Calculated properties

crystal, symmetry, system, theory, remark, average volume per atom [Å³/atom], observed
perovskite potassium trifluoronickelate, -, (001) in-plane biaxial strain of +0.8%, PBEsol, doubtful, 12.5, -
Al3P2As, P3m1, -, SevenNet-l3i5 (machine-learned potential), -, 21.6, -
LiLuO2, R-3m, -, PET-MAD-S 1.6+D3(BJ) (machine-learned potential), -, 11.2, -
CsInCl4, P42/nmc, -1.5% biaxial strain in the (001) plane, PET-OMat-S (machine-learned potential), -, 40.5, -
La3ScO6, Amm2, -, PBE, -, 15.9, -
FeNiGe, P6_3/mmc, -, PET-OMat-S (machine-learned potential), not the ground state, 12.1, -
HfGeSiN4, Cm, +1.2% biaxial strain in the (001) plane, PBE, -, 11.5, -
wurtzite indium mononitride, P6_3mc, (0001) in-plane biaxial strain of +1%, GFN1-xTB (tight binding), -, 17.6, unstrained InN (P63mc): volume = 15.39 Å³/atom (diffraction)
CSi7, P-4m2, -, LDA, -, 17.0, -
Ge2N2O, Cmc21, -1.2% biaxial strain in the (100) plane, SevenNet-l3i5 (machine-learned potential), -, 13.9, unstrained Ge2N2O (Cmc21): volume = 13.68 Å³/atom (diffraction)
W2MoO9, P4/mmm, -, PET-OMat-S (machine-learned potential), -, 14.2, -
antiperovskite Cu3PdN, -, -, PBEsol, -, 11.2, -
HfZr2TiO8, P-4m2, -, PBE, -, 11.1, -
GeSiO4, C2, at 3 GPa, MACE-MPA-0 (machine-learned potential), -, 14.7, -
ordered Hf0.75Zr0.25S1.25Se0.75, Pm, uniaxially strained by +1.5% along [100], LDA, -, 21.7, -
Ru2Cu3, R-3m, -0.5% biaxial strain in the (0001) plane, CHGNet 0.3.0 (machine-learned potential), -, 12.9, -